* full-Heusler MnCo2Si: r²SCAN+SOC magnetic moment per atom 1.25 μB per atom [experiment: saturation moment per atom = 1.23 μB (L2_1 Heusler)]
* Pd2FeAu (space group P4/mmm): HSE06 (remark: doubtful: it relaxed to a cell whose proportions differ from the given one's by over 8%) magnetic moment per atom 1.02 μB per atom
* NbMoSe2Te2 (space group P3m1): optB88-vdW magnetic moment per atom 0.01 μB per atom
* Mn3Pt (space group Pm-3m), (110) in-plane biaxial strain of +1%: MVS magnetic moment per atom 2.75 μB per atom
* PtCo2 (space group Cmcm): rev-vdW-DF2 magnetic moment per atom 1.28 μB per atom
* TiHg (space group Pmma): r²SCAN magnetic moment per atom 0.68 μB per atom
* paramontroseite vanadium dioxide, (010) in-plane biaxial strain of -1.2%: r²SCAN magnetic moment per atom 0.33 μB per atom
* EuZn2GaSi (space group I4mm): LDA (VWN) magnetic moment per atom 1.37 μB per atom
* Mn2CoGe (space group F-43m), (001) in-plane biaxial strain of -2%: HSE06 (remark: doubtful: the run may have ended in a false, metastable or unconverged electronic or spin state) magnetic moment per atom 2.25 μB per atom [experiment: unstrained Mn2CoGe (F-43m): saturation moment per atom = 0.7475 μB (polycrystal, 5 K, SQUID)]
* Re2CoGa (space group F-43m), on the lattice of Mn2CoGa: LDA magnetic moment per atom 0.36 μB per atom
* VF2Cl2 (space group P2/c), at 4.5 GPa: LDA+U magnetic moment per atom 0.20 μB per atom
* Rb2RuClBr5 (space group I4mm): HSE06 magnetic moment per atom 0.22 μB per atom
* CdNiC2O6 (space group R-3), +2% biaxial strain in the (0001) plane: r²SCAN+rVV10 magnetic moment per atom 0.20 μB per atom
* Ir4Co (space group R-3m): r²SCAN magnetic moment per atom 0.42 μB per atom
* Ag2MnZrSe4 (space group Fmm2): optPBE-vdW magnetic moment per atom 0.00 μB per atom
* FeCuN (space group P4/nmm), at 12 GPa: TPSS magnetic moment per atom 0.71 μB per atom